First-principles data

| crystal | symmetry | system | method | computed band gap [eV] | measured |
|---|---|---|---|---|---|
| strontium pyrotantalate | Cmcm | [100], [001] shear strain component = +2.25% | r²SCAN | 3.46 | unstrained Sr2Ta2O7 (Cmcm): band gap = 4.6 eV (powder) |
| Mg$_2$Cd$_4$S$_3$Se$_3$ | P3m1 | at 4.5 GPa | B3PW91 | 2.55 | - |
| Sc$_6$Os$_3$RuAu$_2$ | I4mm | - | PBEsol | 0.00 | - |
| K$_2$InBiCl$_6$ | R3 | - | LAK | 2.83 | - |
| CaPd$_2$PSi | I4mm | - | HISS | 0.00 | - |
| CaPdO3 | P6322 | - | DD-PBE0 | 3.61 | - |
| InGa$_3$Sb$_2$As$_2$ | Pm | - | HSE06 | 0.24 | - |
| NaCdP | P$\bar{6}$m2 | - | LDA | 0.00 | - |
| Al$_2$STe$_2$ | Imm2 | - | HSE06 | 3.28 | - |
| Ba$_3$In$_2$O$_6$ | I4/mmm | (110) plane strained biaxially by -1% | HSE06 | 2.11 | unstrained Ba3In2O6 (tetragonal, I4/mmm): band gap = 2.8 eV (powder) |
| WAl | P6$_3$/mmc | - | HSE06 | 0.00 | - |
| In$_4$GaP$_2$Sb$_3$ | R3m | (0001) plane strained biaxially by +1.6% | HSE06 | 0.00 | - |